DFT results

compound; space group; case; theory; result; expt.
MgZrTe2; P63/mmc; -; SOGGA11; volume 25.3 Å³/atom; -
Nb2WCo5Ni4; Pmm2; -; DFT-PBEsol; formation energy -0.20 eV/atom; -
CaCuOS; P63mc; -; MACE-MPA-0 (machine-learned potential); "shear modulus (Hill average) 29.58 GPa; Young's modulus (Hill average) 78.59 GPa; elastic constant C11 137.6 GPa; elastic constant C12 71.09 GPa; elastic constant C13 49.66 GPa; elastic constant C33 93.38 GPa"; -
SnCd5SeTe5; Pm; -; hybrid DFT (HSE06); calculated smallest direct gap 1.327 eV; -
SrPtO3; P63/mmc; -; WC; hole mass (harmonic mean over directions) 1.715 m_e; -
C5H13N3O3; P-1; (001) biaxial strain, ε = -1%; r2SCAN+D3(BJ); volume 8.6 Å³/atom; unstrained C5H13N3O3 (P-1): volume = 9.02 Å³/atom (120 K, diffraction)
ZrMn4In; F-43m; spins parallel; TASK; magnetic moment 2.10 μB/atom; -
NiPdAu2In; P3m1; -; PET-OMat-S (machine-learned potential); bulk modulus 117 GPa; -
MgAu4In2; I4/mmm; -; DFT (r2SCAN); density of states within about 0.2 eV of the Fermi level 0.312 states/eV per atom; -
Fe3AlSn2; P6/mmm; -; AM05+SOC; magnetic moment 0.82 μB/atom; -
CaAuGa3; I4mm; -; DFT-PBEsol; bulk modulus 70 GPa; -
PbNbF6; Fm-3m; -; DFT (LDA); "elastic constant C11 168.4 GPa; elastic constant C12 15.36 GPa; elastic constant C44 -3.51 GPa"; -